Simulation summary

rVV10 predicts that C16H30Si2 in P-1, No. 2 (P = 2 GPa) (remark: doubtful: two programs disagree under rVV10) has a directionally averaged hole effective mass (harmonic mean) of 2.687 m_e.
r2SCAN gives Ag2CeN2 in P-3m1, No. 164 (under biaxial strain of -1.2% in the (0001) plane) a density of states N(E) averaged over approximately E_F ± 0.2 eV of 0.167 states/eV per atom, an energy relative to the unstrained structure of 2.817 meV atom⁻¹ and a mean in-plane stress σ_∥ (positive = tensile) of -2.236 GPa.
HSE06 gives HfCo5 in Cmmm, No. 65 (remark: doubtful: it includes the strain energy of another functional's geometry) an enthalpy of formation of -0.10 eV per atom.
r2SCAN predicts that GaB2As3 in P63mc (+1% biaxial strain in the (0001) plane) has an energy relative to the unstrained structure of 2.576 meV atom⁻¹ and a mean in-plane stress σ_∥ (positive = tensile) of 2.504 GPa.
ωB97X predicts that Co2P2O7 in P21/c has a maximum local spin moment of 2.754 Bohr magnetons.
HSE06+D3 predicts that C8H20AuF6N4P in C2/m, No. 12 (P = 2 GPa) has a longest Au–neighbour distance in the first coordination sphere of 2.044 Å and a (V − V_0)/V_0 of -9.992 %.
OFR2 predicts that CoTi3Cu4 in P4mm, No. 99 has a reflectivity at 589 nm of 60.34 %, an index of refraction at 589 nm of 2.722, an optical constant k at λ = 589 nm of 3.688, an index of refraction at 193 nm of 1.095 and an optical constant k at λ = 193 nm of 1.938.
r²SCAN+rVV10 predicts that AuTlBr4 in C2/m, No. 12 has an effective mass of electrons of 0.64 m_e.
vdW-DF-cx gives MgNb2B6 in P6/mmm, No. 191 a density of states N(E) averaged over approximately E_F ± 0.2 eV of 0.163 states/eV per atom.
MACE-MPA-0 (machine-learned potential) predicts that Ti6GaN in R-3, No. 148 has a bulk modulus K of 122 GPa.
r²SCAN+SOC predicts that Zr3V2C3N2 in I4/mmm, No. 139 has a density of states N(E) averaged over approximately E_F ± 0.2 eV of 0.500 states/eV per atom.
r2SCAN predicts that PdSe2 in Pa-3 has a speed of sound (longitudinal, polycrystalline) of 3.949 km/s, a shear sound speed (polycrystalline) of 1.478 km/s and an elastic-constant Debye temperature T_D of 183.3 K.
LDA predicts that CH3Cl in P21/c (at 4 GPa) has a directionally averaged hole effective mass (harmonic mean) of 1.385 m_e.
r2SCAN predicts that GaBP2 in R3m has a density of 3.744 g/cm³, an average nearest-neighbor distance ⟨d_NN⟩ of 2.090 Å, an a-axis length of 3.529 Å, a unit cell dimension c of 35.16 Å and a P-site bond distance averaged over the first neighbor shell of 2.162 Å.
r2SCAN predicts that HfZr2N in Cmc21, No. 36 (under biaxial strain of -4.5% in the (010) plane) has a density of states N(E) averaged over approximately E_F ± 0.2 eV of 0.644 states/eV per atom, an energy relative to the unstrained structure of 67.13 meV atom⁻¹ and a mean in-plane stress σ_∥ (positive = tensile) of -13.99 GPa.
MACE-MPA-0 (machine-learned potential) gives CrFe3 in Pmmn, No. 59 (remark: without LO-TO splitting) a highest-frequency Γ mode without LO–TO splitting of 182 1/cm.
RPA@r²SCAN predicts that Hf3ZrC3N in Amm2, No. 38 has an enthalpy of formation of -1.29 eV per atom.
PBEsol+DMFT predicts that Ti2VMoS8 in Pmm2, No. 25 has a maximum long-time d-shell magnetic moment in the paramagnetic phase of 0.263 Bohr magnetons, a largest instantaneous d-shell magnetic moment of 1.799 Bohr magnetons and a ratio of the quasiparticle effective mass to the band mass of 1.242.
PBEsol gives L12 PdCu3 a density of states N(E) averaged over approximately E_F ± 0.2 eV of 0.385 states/eV per atom and a mean carrier speed at the Fermi energy of 6.893 10⁵ m/s.
MACE-MPA-0 (machine-learned potential) predicts that FeSi2 in Fm-3m, No. 225 (under biaxial strain of +1% in the (111) plane) has a cell volume per atom of 13.2 A^3/atom. As measured, unstrained FeSi2 (P4/mmm) has a volume of 12.88 Å³/atom (diffraction).
r2SCAN predicts that Mn2Fe3In4 in P-3m1 (at 12 GPa) has a net spin moment of 1.60 Bohr magnetons per atom.
RPA@PBEsol predicts that TiFeCoSi in P42/mmc, No. 131 (remark: doubtful: it includes the strain energy of another functional's geometry) has an E − E(F-43m ordering) of 96.91 meV atom⁻¹.
r2SCAN gives Sn2GeTeSe3 in P1, No. 1 (P1 ordered phase, 42% dissimilar pairs) a density of states N(E) averaged over approximately E_F ± 0.4 eV of 0.331 states/eV per atom and an E − E(Cm ordering) of -4.929 meV atom⁻¹.
PBEsol gives Zr4Fe7Ge6 in Im-3m, No. 229 (under biaxial strain of +4.5% in the (001) plane) (remark: doubtful) a density of states N(E) averaged over approximately E_F ± 0.4 eV of 0.824 states/eV per atom, a spin polarization ratio near the Fermi energy of -27.59 %, a maximum local spin moment of 1.388 Bohr magnetons, an energy relative to the unstrained structure of 50.76 meV atom⁻¹ and a mean in-plane stress σ_∥ (positive = tensile) of 11.71 GPa.